Calculated properties

Within MACE-MPA-0 (machine-learned potential), MnTlF$_4$ (space group P$\bar{4}$3m) is found to have an atomic volume of 22.9 Å^3/atom. Bi$_2$Ag$_3$PSe$_6$ (space group P$\bar{3}$m1) was studied in r²SCAN, where its formation enthalpy equals -0.17 eV/atom. Within PET-MAD-S 1.6 (machine-learned potential), Ga$_7$P$_4$As$_3$ (space group R3) is found to have an atomic volume of 21.3 Å^3/atom. Within MACE-MPA-0 (machine-learned potential), PbNbBa$_2$O$_6$ (space group P4/mmm) is found to have an atomic volume of 16.2 Å^3/atom. A sheet of HfW2S3Se3 (+1% biaxial strain in its plane) was studied in r²SCAN (remark: doubtful), where its ionization energy equals 5.87 eV. In$_8$MnLu$_2$ (space group P4/mmm) was studied in PBE, where its formation enthalpy equals -0.20 eV/atom. Within Stillinger-Weber (force field), HgCd$_2$SeTe$_2$ (space group P3m1) is found to have an atomic volume of 31.9 Å^3/atom. ZnMgSe$_2$ (space group P$\bar{4}$m2) was studied in r²SCAN, where its mean clamped-ion dielectric constant equals 5.217 and its static refractive index n(0) averaged over directions equals 2.284. layered lithium niobite (-0.5% biaxial strain in the (0001) plane) was studied in WC, where its atomic volume equals 9.4 Å^3/atom. As measured, unstrained LiNbO2 (P63/mmc) has a volume of 9.66 Å³/atom (diffraction). Within PET-OMAD-S (machine-learned potential), MoWN$_2$ (space group P$\bar{3}$m1) (remark: without LO-TO splitting) is found to have a maximum zone-center phonon frequency (no LO-TO splitting) of 629 1/cm. InNi$_2$Sb (space group Pmn2$_1$) (-4.5% uniaxial strain along [001], other dimensions held) was studied in r²SCAN, where its average DOS within approximately ±0.2 eV of the Fermi level equals 0.412 states/eV per atom. Within r²SCAN+rVV10, SnVSe$_4$ (space group P$\bar{3}$m1) is found to have a degree of spin polarisation around E$_F$ of 71.21 % and a maximum spin magnetic moment on a single atom of 1.531 μ_B. Within PBEsol, Ruddlesden-Popper MoSr$_2$O$_4$ is found to have an average DOS within approximately ±0.2 eV of the Fermi level of 0.354 states/eV per atom. Si$_3$C (space group P3m1) was studied in Tersoff (force field), where its atomic volume equals 15.2 Å^3/atom. Within r²SCAN, Sn$_3$Ge$_3$N$_8$ (space group C2) is found to have an atomic volume of 13.0 Å^3/atom. A sheet of SnSiSSe3 was studied in PBEsol (remark: doubtful), where its electron affinity equals 5.69 eV. Within PBE, α-rhodium sesquioxide (+1.6% biaxial strain in the (0001) plane) is found to have a cell parameter a of 5.258 Å, a cell length c of 13.75 Å, a mass per unit volume of 7.679 g/cm³, an average nearest-neighbor distance ⟨d$_{NN}$⟩ of 2.064 Å, a minimum first-shell coordination distance d$_{min}$ of O of 2.064 Å and a maximum distance from O to its first-shell neighbors of 2.090 Å. Experimentally, unstrained Rh2O3 (D5_1 type (corundum), R-3c) has a = 5.11, c = 13.83 Å. Experimentally, unstrained Rh2O3 (hexagonal, R-3c) has a density of 8.2 g/cm³ (298 K). Within PBEsol, wurtzite aluminum nitride (space group P6$_3$mc) is found to have a formation enthalpy of -1.50 eV/atom. As measured, it has a formation enthalpy of -318.6 kJ/mol (298 K). Within r²SCAN, SnGe$_3$S$_4$ (space group C2/m) (-2% biaxial strain in the (001) plane) is found to have an atomic volume of 20.6 Å^3/atom. Within SevenNet-l3i5 (machine-learned potential), Ga$_3$InO$_6$ (space group R$\bar{3}$) (R-3 order with 12% unlike pairs) is found to have a formation enthalpy of -1.73 eV/atom. Pb2SnZrO6 (space group P4/mmm) was studied in rVV10, where its calculated E$_{gap}$ equals 2.43 eV. An ultrathin sheet of InBi$_2$SbTe$_6$ (+1.5% biaxial strain in its plane) was studied in PBE, where its average nearest-neighbor distance ⟨d$_{NN}$⟩ equals 3.051 Å, its geometric thickness (center to center of the outermost atoms) equals 7.333 Å, its minimum first-shell coordination distance d$_{min}$ of Sb equals 2.973 Å and its maximum distance from Sb to its first-shell neighbors equals 3.263 Å. Within PET-MAD-S 1.6+D3(BJ) (machine-learned potential), Al$_2$InSc$_2$N$_5$ (space group R$\bar{3}$m) is found to have a shear modulus (VRH average) of 158.0 GPa, an aggregate Young's modulus Y (VRH) of 384.8 GPa, a second-order elastic constant C$_{11}$ of 450.4 GPa, a second-order elastic constant C$_{12}$ of 132.2 GPa, a second-order elastic constant C$_{13}$ of 94.23 GPa and a second-order elastic constant C$_{33}$ of 502.4 GPa. alpha-tungsten(VI) oxide (space group P4/nmm) was studied in PBE, where its shear modulus (VRH average) equals 90.86 GPa, its aggregate Young's modulus Y (VRH) equals 228.2 GPa and its structural energy difference relative to the Pm$\bar{3}$m form equals -23.72 meV atom⁻¹. Cs2CuYBr6 (space group Fm-3m) was studied in r²SCAN+SOC, where its atomic volume equals 33.0 Å^3/atom. Within HSE06@PBE, Zr$_2$LaRbO$_6$ (space group Amm2) is found to have a calculated E$_{gap}$ of 5.16 eV. Within PBE, Hg2PBr (space group P3m1) (remark: doubtful) is found to have a formation enthalpy of -0.02 eV/atom. Within r²SCAN, In$_2$AlGaP$_3$As (space group Cm, no. 8) is found to have an atomic volume of 23.5 Å^3/atom. Within PBEsol, β-quartz germania is found to have a calculated E$_{gap}$ of 3.42 eV. When GeO2 (rutile, P42/mnm) is measured, the band gap is 4.68 eV. Within GLLB-SC, tantala (space group Cmmm) (+1.5% uniaxial strain along [010]) is found to have a direction-averaged hole mass m$_h$ (harmonic mean) of 2.201 m_0. Within PBEsol, Zr$_2$LaKO$_6$ (space group P4/mmm) is found to have a conduction-band effective mass of 0.56 m_0. Within r²SCAN+D3(BJ), AlGa$_7$P$_2$As$_6$ (space group R3) is found to have a formation enthalpy of -0.32 eV/atom.